Calculated properties

Tl5SbO5 (space group Cmc21) by DFT-r2SCAN → bulk modulus 22 GPa
Ho4BS3 (space group R-3m) by DFT-r2SCAN → bulk modulus 94 GPa
Cs3Bi7Se12 (space group Cm) by DFT-r2SCAN → bulk modulus 28 GPa
Mn4Nb2O9 (space group P-3c1) by DFT-r2SCAN → bulk modulus 155 GPa [observed: bulk modulus = 145.9 GPa (powder, high-pressure synchrotron XRD)]
Y3Ge4 (space group Cmcm) by DFT-r2SCAN → bulk modulus 80 GPa
tetragonal Cr5Si3 by DFT-r2SCAN → bulk modulus 139 GPa
Mn2GeO4 (space group Fd-3m) by r2SCAN+U → bulk modulus 173 GPa [observed: Mn2GeO4 (olivine, Pnma): bulk modulus = 123 GPa (powder, 300 K, high-pressure synchrotron x-ray diffraction)]
K3AuGe4 (space group Pmmn) by DFT-r2SCAN → bulk modulus 22 GPa
V4Ga3 (space group I4/mmm) by DFT-r2SCAN → bulk modulus 113 GPa
Sr2YAg5S6 (space group C2/m) by DFT-r2SCAN → bulk modulus 62 GPa
isokite (CaMg(PO4)F) by DFT-r2SCAN → bulk modulus 103 GPa
BaMn2O4 (space group P21/c) by r2SCAN+U → bulk modulus 90 GPa
BaZn2O3 (space group Immm) by DFT-PBEsol → bulk modulus 126 GPa
CaTi2O5 (space group Cmcm) by DFT-r2SCAN → bulk modulus 167 GPa
FeP3O9 (space group Cc) by r2SCAN+U → bulk modulus 57 GPa
Cd2ZnTe3 (space group Cc) by DFT-r2SCAN → bulk modulus 43 GPa